According to revPBE+D3, alpha-IrNa2O3 has an a of 5.479 Å, a unit-cell parameter b of 9.451 Å, a c lattice constant of 5.537 Å and a crystallographic angle β of 109.57 degrees. Measurements on it find a = 5.43, b = 9.4, c = 5.61 Å (single crystal, single-crystal XRD, on the paper's own axes).

At the rVV10 level, HgTe (F-43m) shows an orientation-averaged shear modulus G of 10.8 GPa, a tensile modulus (isotropic) of 29.4 GPa, an isotropic Poisson ratio ν of 0.363, an elastic stiffness constant C11 of 43.3 GPa, an elastic stiffness constant C12 of 31.9 GPa and an elastic stiffness constant C13 of 31.9 GPa. As measured, it has a shear modulus of 14.7 GPa, a Young's modulus of 39.4 GPa (290 K, Hill average from single-crystal stiffnesses), a Poisson's ratio of 0.344 (isotropic average of measured elastic constants), a C11 of 53.86 GPa (single crystal, 290 K, ultrasonic) and a C12 of 36.6 GPa (zinc blende, 300 K).